{"formula": "zinc tin nitride", "sg": "P3m1", "xc": "HSE03", "calculated E_gap [eV]": 0.00}
{"formula": "B3PSb2", "sg": "P3m1", "xc": "HSE06+D3(BJ)", "calculated E_gap [eV]": 1.05}
{"formula": "Zr3Cd", "sg": "Pm-3m", "case": "on the lattice of Zr3Al", "xc": "DFT-r2SCAN", "calculated E_gap [eV]": 0.00}
{"formula": "ordered In0.5Sc0.5N", "sg": "P3m1", "case": "at 6 GPa", "xc": "GW (G0W0 from LDA)", "calculated E_gap [eV]": 2.38}
{"formula": "Ca2Cd3Si", "sg": "R-3m", "xc": "revPBE", "calculated E_gap [eV]": 0.00}
{"formula": "GaSc3O6", "sg": "R3", "case": "+1% biaxial strain in (0001), no Poisson relaxation", "xc": "WC", "calculated E_gap [eV]": 4.14}
{"formula": "SrAl2HfO6", "sg": "P4/mmm", "xc": "DFT (LDA)", "calculated E_gap [eV]": 2.12}
{"formula": "HfPtS2Se2", "sg": "Pm", "case": "[010], [100] shear strain component = +4.5%", "xc": "GW (G0W0 from PBE)", "calculated E_gap [eV]": 1.04}
{"formula": "SrEu3O4", "sg": "Pm-3m", "case": "on the lattice of BaEu3O4", "xc": "PBEsol+U", "calculated E_gap [eV]": 0.26}
{"formula": "La2YTaO7", "sg": "Cmmm", "xc": "DFT-PBEsol", "calculated E_gap [eV]": 3.19}
{"formula": "ordered AlP0.5As0.5", "sg": "R3m", "case": "at 2 GPa", "xc": "GW (G0W0 from PBE)", "calculated E_gap [eV]": 2.05}
{"formula": "Mg2GeSiN4", "sg": "Pc", "case": "+1.6% uniaxial strain along [100], other dimensions held", "xc": "DFT-PBEsol", "calculated E_gap [eV]": 3.23}
{"formula": "In2AlP2Sb", "sg": "I-4m2", "xc": "rev-vdW-DF2", "calculated E_gap [eV]": 0.15}
{"formula": "Ga2AlN3", "sg": "P3m1", "case": "-1.5% equibiaxial strain in (0001)", "xc": "HSE06@PBE", "calculated E_gap [eV]": 3.76, "measured": "Ga2AlN3 (alloy, P63mc): band gap 4.09 eV (film, photoluminescence peak)"}
{"formula": "copper indium sulfide", "sg": "R-3m", "xc": "DFT-PBE", "calculated E_gap [eV]": 0.00, "measured": "CuInS2 (chalcopyrite, I-42d): band gap 1.5 eV"}
{"formula": "CuScOS", "sg": "R3m", "xc": "optB88-vdW", "calculated E_gap [eV]": 0.28}